Calculated properties

## WMoS4, two-dimensional structure, +3% uniaxial strain in its plane, at right angles to a shortest lattice vector
HSE03 results
electron affinity: 4.11 eV

## YAl4GaN6 (space group #156)
PBEsol results
volume: 11.7 Å³ per atom

## Ba3Cd2Sb4 (space group C2/m), +2% uniaxial strain along [010]
PBE results
mean transverse strain: -0.701 %

## PTaBr8 (space group #10)
PBE+D3(BJ) results
shear modulus (Hill average): 9.64 GPa
Young's modulus (Hill average): 24.03 GPa
Poisson's ratio (Hill average): 0.247

## La3AgSiS7 (space group P63), -0.5% biaxial strain in the (0001) plane
PBE results
remark: doubtful
hole mass (harmonic mean over directions): 1.242 m_e

## Ag3Sb (space group #59), +2% biaxial strain in the (010) plane
PBE results
density of states within about 0.2 eV of the Fermi level: 0.248 states/eV per atom
energy relative to the unstrained cell: 4.613 meV/atom
mean in-plane stress, positive in tension: 1.880 GPa

## In3GaSe3S (space group #156), -0.5% biaxial strain in the (0001) plane
PBE+D3(BJ) results
strain normal to the (0001) plane: 0.296 %

## KBiHf2O6 (space group #38), +1.5% biaxial strain in the (100) plane
r2SCAN results
calculated band gap: 4.09 eV

## Sn3Ge5 (space group #156), +2.25% uniaxial strain along [11-20], other dimensions held
GFN1-xTB (tight binding) results
energy relative to the unstrained cell: 3.077 meV/atom
uniaxial stress, positive in tension: 1.588 GPa

## Zn3SSe2 (space group P3m1)
PBE+D3(BJ) results
hole mass (harmonic mean over directions): 0.277 m_e

## BaAg2S2 (space group #164), +3% biaxial strain in the (10-10) plane, other dimensions held
PBE results
calculated band gap: 0.82 eV

## tantalum nitride (space group #194)
PBE results
density of states within about 0.2 eV of the Fermi level: 0.169 states/eV per atom

## lanthanum scandate (space group #156)
HSEsol results
calculated smallest direct gap: 5.368 eV
measured: LaScO3 (Pnma): band gap = 6.0 eV (onset of optical conductivity)

## Zn4HfSiO8 (space group #82)
r2SCAN results
volume: 12.4 Å³ per atom

## potassium niobate (space group #221), +2.25% biaxial strain in the (001) plane
PET-OMAD-S (machine-learned potential) results
energy relative to the unstrained cell: 16.40 meV/atom
mean in-plane stress, positive in tension: 8.745 GPa

## TaNbSb2 (space group Cm)
r2SCAN results
volume: 21.2 Å³ per atom

## AlB2N2P (space group #8)
r2SCAN+D3(BJ) results
calculated band gap: 0.36 eV

## WCrO6 (space group Pmm2), on the lattice of WMoO6
PBEsol results
remark: doubtful
mean distance to the nearest neighbour: 1.774 Å
mean distance from the Cr site to its 5 nearest neighbours: 1.813 Å

## MgCdZn2O4 (space group Pm)
optB88-vdW results
calculated smallest direct gap: 0.914 eV

## BaSrHf2S6 (space group #187)
PBE results
volume: 25.2 Å³ per atom

## Mn2FePd (space group P4/mmm)
PBEsol results
net magnetic moment: 1.97 μB per atom

## Hf3VO8 (space group #12)
PBEsol results
largest spin moment on one atom: 0.980 μB

## Co3NiSi4 (space group R3), -1.5% biaxial strain in the (0001) plane
WC results
density of states within about 0.2 eV of the Fermi level: 0.399 states/eV per atom
energy relative to the unstrained cell: 6.785 meV/atom
mean in-plane stress, positive in tension: -6.945 GPa

## InGaNAs (space group R3m), +4.5% shear strain between [0001] and [1-100]
PW91+SOC results
remark: doubtful: the k-mesh, or the interpolation on it, may be too coarse
density of states within about 0.2 eV of the Fermi level: 0.100 states/eV per atom